First-principles data

When Ge₂CdS₂Te (P3̄m1) is calculated with MACE-MPA-0 (machine-learned potential) (remark: without LO-TO splitting), the highest-frequency Γ mode without LO–TO splitting is 227 1/cm.

When Sb4Te3 (R-3m) is measured, a = 4.275, c = 83.564 Å (293 K, diffraction). When Sb4Te3 (R-3m) is calculated with r2SCAN+D3(BJ), the a-axis length is 4.300 Å, the cell length c is 84.05 Å, the D_calc is 6.439 g/cm3, the mean nearest-neighbour distance is 3.000 Å, the shortest center-to-vertex distance in the Te coordination polyhedron is 2.998 Å and the longest Te bond length in the first coordination shell is 3.170 Å.